We ran HISS on delta-WN (P-6m2) (+0.75% shear strain between [0001] and [1-100]) and found that its near-Fermi-level density of states (DOS, window half-width ≈ 0.2 eV) is 0.418 states/eV per atom, its avg. Fermi velocity vF is 8.588 10⁵ m/s, its strain energy Es is 0.263 meV per atom and its tangential stress is 1.100 GPa. When ordered Sc₂Si₀.₅Ge₀.₅S (I-4m2, no. 119) is calculated with DFT (r2SCAN), the near-Fermi-level density of states (DOS, window half-width ≈ 0.2 eV) is 0.169 states/eV per atom. We ran DFT (LDA) on Ti₄GaO₂S (P-6m2, no. 187) and found that its near-Fermi-level density of states (DOS, window half-width ≈ 0.2 eV) is 0.779 states/eV per atom. We ran r2SCAN+rVV10 on MnCu₄In (F-43m, no. 216) (uniaxially strained by +3% along [110], zero transverse strain) and found that its near-Fermi-level density of states (DOS, window half-width ≈ 0.2 eV) is 0.328 states/eV per atom, its spin polarisation near the Fermi level is 22.95 %, its maximum local spin moment is 4.313 μ_B, its strain energy Es is 7.320 meV per atom and its uniaxial stress σ (positive in tension) is 5.617 GPa. Measurements on unstrained MnCu4In (P63mc) find an ordered moment of 4.5 μB (for Mn, at 22 K, by neutron diffraction). When ZrNi4Sn (F-43m) (on the lattice of ZrNi4Zn) is calculated with MS-B86bl, the near-Fermi-level density of states (DOS, window half-width ≈ 0.2 eV) is 0.778 states/eV per atom. We ran DFT-PBEsol on NiPt₅Fe₂ (I4/mmm, no. 139) (-3.6% (001) biaxial strain, out-of-plane dimension fixed) and found that its near-Fermi-level density of states (DOS, window half-width ≈ 0.2 eV) is 1.069 states/eV per atom, its spin polarisation near the Fermi level is -56.41 %, its maximum local spin moment is 3.026 μ_B, its strain energy Es is 70.14 meV per atom and its ⟨σ∥⟩ (tension positive) is -25.02 GPa. We ran hybrid DFT (HSE06) on MoPt₂Au (P4/mmm, no. 123) and found that its near-Fermi-level density of states (DOS, window half-width ≈ 0.2 eV) is 0.436 states/eV per atom, its avg. Fermi velocity vF is 6.213 10⁵ m/s, its Voigt–Reuss–Hill shear modulus is 81.38 GPa, its E_Hill is 218.4 GPa, its elastic stiffness constant C11 is 377.1 GPa and its elastic stiffness constant C12 is 133.2 GPa. We ran r2SCAN+SOC on ordered Hf₀.₅Ti₁.₅MoPt (I4mm, no. 107) (-1.2% isotropic strain within the (110) plane) and found that its near-Fermi-level density of states (DOS, window half-width ≈ 0.2 eV) is 0.643 states/eV per atom. We ran hybrid DFT (HSE06) on Ru₃CuAl₄ (P4/mmm, no. 123) and found that its near-Fermi-level density of states (DOS, window half-width ≈ 0.2 eV) is 0.248 states/eV per atom. We ran DFT (r2SCAN) on hexagonal WC (P-6m2) (+4.5% shear strain between [0001] and [11-20]) and found that its near-Fermi-level density of states (DOS, window half-width ≈ 0.2 eV) is 0.137 states/eV per atom, its strain energy Es is 20.75 meV per atom and its tangential stress is 14.10 GPa. We ran DFT (r2SCAN) on HfZrC (P3m1, no. 156) and found that its near-Fermi-level density of states (DOS, window half-width ≈ 0.2 eV) is 0.608 states/eV per atom, its avg. Fermi velocity vF is 3.407 10⁵ m/s, its Drude plasma energy ħω_p averaged over directions is 3.636 eV, its intraband plasma frequency ωp (E ∥ ab) is 4.092 eV, its ωp ∥ c is 2.487 eV and its ρ0λ averaged over transport directions is 16.18 10⁻¹⁶ Ω m². We ran optB88-vdW on NbV₂ (Fd-3m, no. 227) and found that its near-Fermi-level density of states (DOS, window half-width ≈ 0.2 eV) is 1.468 states/eV per atom. We ran DFT-PBEsol on W3Rh5 (Amm2) (at 4.5 GPa) and found that its near-Fermi-level density of states (DOS, window half-width ≈ 0.2 eV) is 0.773 states/eV per atom. When Zr₂Nb (I4/mmm, no. 139) (at the lattice parameters of Ta₂Nb) is calculated with hybrid DFT (HSE06), the near-Fermi-level density of states (DOS, window half-width ≈ 0.2 eV) is 1.211 states/eV per atom and the avg. Fermi velocity vF is 4.530 10⁵ m/s. When HfTiC (Pmn2₁, no. 31) is calculated with HSE03, the near-Fermi-level density of states (DOS, window half-width ≈ 0.2 eV) is 0.468 states/eV per atom. When V₄CN₃ (P2/m, no. 10) is calculated with BEEF-vdW, the near-Fermi-level density of states (DOS, window half-width ≈ 0.2 eV) is 0.570 states/eV per atom.